First-principles data

crystal & symmetry & system & method & mean atomic volume [Å^3/atom] & expt. \\
\hline
Ta₂WCN₂ & P3m1 & - & SevenNet-l3i5 (machine-learned potential) & 10.8 & - \\
rutile molybdenum dioxide & - & at 5 GPa & PET-OMat-S (machine-learned potential) & 11.7 & MoO2 (P42/mnm) at ambient pressure: volume 11.02 Å³/atom (diffraction) \\
Ge4SnSiN8 & R3m & -0.5% biaxial strain in the (0001) plane & PBEsol & 10.1 & - \\
Sr2CaWO6 & Fm-3m & at 2 GPa & PBEsol & 13.7 & Sr2CaWO6 (P21/c) at ambient pressure: volume 13.84 Å³/atom (293 K, diffraction) \\
alpha-lead(II) fluoride & - & +1.2% biaxial strain in the (001) plane & PBEsol & 15.9 & unstrained PbF2 (Pnma): volume 16.01 Å³/atom (diffraction) \\
Au3CuSn4 & C2/m & -1% biaxial strain in the (001) plane & optB88-vdW & 22.7 & - \\
sodium iron arsenide & P4/nmm & -2% biaxial strain in the (001) plane & PBE & 17.8 & - \\
AuZn₃ & Pm3̄m & - & PET-OMAD-S (machine-learned potential) & 14.5 & AuZn3 (Pm-3n): volume 15.43 Å³/atom (diffraction) \\
Au₂Cu₂In₃Sn & Pmm2 & +1% biaxial strain in the (001) plane & PBE & 20.5 & - \\
Pb₃SeTe₂ & P3̄m1 & at 1 GPa & PBE & 32.6 & - \\
γ-germanium(IV) nitride & - & - & r2SCAN & 9.9 & - \\
Ba₂TiSnO₆ & Pmm2 & +0.8% uniaxial strain along [001] & PET-OMAD-S (machine-learned potential) & 13.5 & - \\
LuNbO4 & P21 & - & PBEsol & 11.5 & - \\
lanthanum scandate & P6₃/mmc & +2% uniaxial strain along [0001] & PBEsol & 14.9 & unstrained LaScO3 (Pnma): volume 13.31 Å³/atom (diffraction) \\
BaTaO₃ & Pm3̄m & - & SevenNet-0 (machine-learned potential) & 14.2 & - \\
YInGa₂Al₂P₆ & Cm & -2.4% biaxial strain in the (010) plane & PBEsol & 22.0 & - \\
Mo₄SeTe₇ & P3m1 & - & LDA & 24.1 & - \\
AuBiS₂ & Amm2 & - & vdW-DF-C09 & 21.6 & - \\
In₂NP & Pmn2₁ & - & PET-OMat-S (machine-learned potential) & 20.7 & - \\
GeSi₃O₈ & Immm & - & PBE & 8.5 & - \\
WMo₂ & Fmmm & +2% biaxial strain in the (100) plane & r2SCAN & 16.2 & - \\
Sn₃Ge₃N₈ & Pm & +1% biaxial strain in the (001) plane & PBEsol & 14.4 & - \\
HfZrSnS₆ & P3m1 & - & PET-OMat-S+D3(BJ) (machine-learned potential) & 22.0 & - \\
Li₂In₃Sn₂Pb & Pmmm & +0.75% biaxial strain in the (001) plane & PBE & 25.2 & - \\